Computed values

According to DFT-PBEsol, tetragonal Ag2InSn (P4/mmm, No. 123) (+1% biaxial strain in the (001) plane) has an out-of-plane strain normal to (001) of -0.891 %.

At the DFT-PBEsol level, trigonal ordered Sc0.5Al0.5N (P3m1, No. 156) shows a V/N of 12 Å³ per atom.

According to DFT-PBEsol, rhombohedral Au2NiSn3 (R-3c, No. 167) has a density of states within about 0.4 eV of the Fermi energy of 0.422 states/eV per atom.

At the DFT-PBE level, trigonal BaCaMgO8Si2Sr (P3m1, No. 156) (-3% uniaxial strain along [0001]) (remark: doubtful) shows a direction-averaged hole mass mh (harmonic mean) of 2.801 mₑ.

At the PBE+rVV10L level, 2H-S2Ta (P63/mmc, No. 194) (at 3 GPa) shows a V/N of 19 Å³ per atom. In experiments on S2Ta (P63/mmc) at ambient pressure, the volume is 19.18 Å³/atom (diffraction).

According to DFT-PBE, tetragonal ordered In0.5Al0.5Sb (P-4m2, No. 115) (+1% uniaxial strain along [100]) (remark: doubtful: the gap is so narrow that the bands may be inverted) has a direction-averaged hole mass mh (harmonic mean) of 0.055 mₑ.

At the SevenNet-l3i5+D3(BJ) (machine-learned potential) level, trigonal AlCu2InO4 (P-3m1, No. 164) (remark: without LO-TO splitting) shows a highest-frequency Γ mode without LO–TO splitting of 763 cm⁻¹.

At the SevenNet-0 (machine-learned potential) level, post-perovskite CaO3Ru shows an isotropic shear modulus μ (Hill approximation) of 54.44 GPa, a Young's modulus (Voigt–Reuss–Hill average) of 144.9 GPa, a νH of 0.331, a polycrystalline longitudinal sound velocity of 6.288 km s⁻¹, a polycrystalline transverse sound velocity of 3.159 km s⁻¹ and a Debye temperature ΘD from the average sound velocity of 467.1 K. When it is measured, the Debye temperature is 607 K (polycrystal, calorimetric, low-temperature heat capacity).

According to PET-MAD-S 1.6 (machine-learned potential), tetragonal NbP (I41md, No. 109) has an isotropic shear modulus μ (Hill approximation) of 97.83 GPa, a Young's modulus (Voigt–Reuss–Hill average) of 246.0 GPa, an elastic tensor component C11 of 290.4 GPa, an elastic tensor component C12 of 124.1 GPa, an elastic tensor component C13 of 114.6 GPa and an elastic tensor component C33 of 240.5 GPa. Experiment gives NbP (I41md) a C11 of 350 GPa (tetragonal non-centrosymmetric, single crystal, 77 K, ultrasound pulse-echo) and a C33 of 280 GPa (tetragonal, 1.8 K, ultrasound pulse-echo with density).

At the PBE+D3 level, β-LiPb shows a formation enthalpy of -0.3 eV atom⁻¹. When LiPb (Pm-3m) is measured, the formation enthalpy is -61.2 kJ/mol (β-brass type, 298 K).

According to WC, cubic CaMoO6Pb2 (Fm-3m, No. 225) (on the lattice of Ba2CaMoO6) has a computed smallest valence-to-conduction band gap at the same k-point of 1.704 eV.

According to DFT-PBEsol, cubic NbO3Sr (+1.6% uniaxial strain along [111]) has a V/N of 13 Å³ per atom. When unstrained NbO3Sr (Pnma) is measured, the volume is 13.07 Å³/atom (diffraction).

At the DFT-PBE level, monoclinic Ga6NbV (C2/m, No. 12) shows a density of states within about 0.2 eV of the Fermi energy of 0.230 states/eV per atom.

At the DFT-PBEsol level, tetragonal K2O7Zn6 (P42/mnm, No. 136) (+1.5% biaxial strain in the (100) plane) shows a strain energy Es of 1.062 meV per atom and an average in-plane normal stress (+ tensile, − compressive) of 1.819 GPa.

At the DFT (r2SCAN) level, orthorhombic Co2Si3TaZr2 (Cmc21, No. 36) (+1.6% biaxial strain in the (001) plane) shows a density of states within about 0.4 eV of the Fermi energy of 0.601 states/eV per atom.

According to DFT-PBEsol, Ti2CuAl (P3m1) has a V/N of 15 Å³ per atom.

At the SevenNet-l3i5 (machine-learned potential) level, LaMnZn2 (P4/mmm) shows an elastic tensor component C44 of 42.76 GPa.

At the r²SCANh level, Cd5S2Se2Te (I-4m2) (-3% uniaxial strain along [001]) shows a computed energy gap of 1.6 eV.

At the hybrid DFT (HSE06) level, orthorhombic Ba2O6TiZr (Pmm2, No. 25) (+1% biaxial strain in the (010) plane) shows a computed energy gap of 3.8 eV. In experiments on unstrained Ba2O6TiZr (alloy, Pm-3m), the band gap is 3.3 eV (diffuse reflectance).

At the DFT-PBEsol level, cubic AlAs (at 3 GPa) shows an average electronic part of the relative permittivity of 9.359. Measurements on AlAs (zincblende, F-43m) at ambient pressure find an electronic permittivity of 8.18.

At the DFT (LDA) level, trigonal HfN3VZr (P3m1, No. 156) (remark: doubtful: it includes the strain energy of another functional's geometry) shows a formation enthalpy of -1.9 eV atom⁻¹.

At the HSE06@PBE level, InGaN2 (P-4m2) shows a computed smallest valence-to-conduction band gap at the same k-point of 1.145 eV. As measured, In0.5Ga0.5N (alloy, wurtzite, P63mc) has a band gap of 1.75 eV (film, 295 K, optical absorption).

According to SevenNet-0 (machine-learned potential), rhombohedral ordered Ge0.625Si0.375 (R3m, No. 160) (+1.5% uniaxial strain along [0001]) has a V/N of 22 Å³ per atom.

At the DFT-PBEsol level, Pb3ZrTi2O9 (Pmm2) (+2% biaxial strain in the (001) plane, other dimensions held) shows a mean nearest-neighbour distance of 2.026 Å, a shortest bond length from Ti to its first coordination sphere of 1.743 Å and a d_max from Ti to its first coordination shell of 2.052 Å.

At the DFT-PBEsol level, orthorhombic CdPbTi2 (Pmmm, No. 47) (-1.5% biaxial strain in the (001) plane) shows a density of states within about 0.2 eV of the Fermi energy of 0.819 states/eV per atom, an average electron speed at the Fermi level of 3.082 10⁵ m/s, a strain energy Es of 5.444 meV per atom and an average in-plane normal stress (+ tensile, − compressive) of -3.011 GPa.

According to DFT (LDA), a sheet of GaTe has a computed smallest valence-to-conduction band gap at the same k-point of 2.014 eV.

At the DFT-PBE level, orthorhombic ordered W0.75Mo0.25C (Amm2, No. 38) (+2.25% uniaxial strain along [100], other dimensions held) shows a computed energy gap of 0.0 eV.

At the MACE-MPA-0 (machine-learned potential) level, tetragonal Ag3Cu3Sn2 (P4mm, No. 99) (-4.5% biaxial strain in the (001) plane, other dimensions held) shows a strain energy Es of 45.49 meV per atom and an average in-plane normal stress (+ tensile, − compressive) of -10.86 GPa.

At the DFT-PBE level, Cu2PbO2 (C2/c) (-2.25% biaxial strain in the (001) plane, other dimensions held) shows a me* of 0.39 mₑ.

At the DFT-PBE level, rhombohedral C2Hf3N3Zr2 (R3m, No. 160) shows a density of states within about 0.2 eV of the Fermi energy of 0.239 states/eV per atom.

According to DFT-PBEsol, rock-salt CsF (Fm-3m) has a unit-cell parameter a of 5.957 Å, a mass density of 4.773 g/cm^3, a mean nearest-neighbour distance of 2.979 Å and a shortest Cs nearest-neighbor distance of 2.979 Å. As measured, it has a = 6.01 Å (rock-salt, 298 K) and a density of 4.64 g/cm³ (single crystal).

According to DFT-PBEsol, orthorhombic GaIn3N3Sb (Pmm2, No. 25) has a mass density of 6.856 g/cm^3, a mean nearest-neighbour distance of 2.185 Å, a unit-cell parameter a of 3.431 Å, a lattice parameter b of 8.079 Å, a c of 5.050 Å and a mean distance d_avg of the 4 nearest atoms from the N site of 2.148 Å.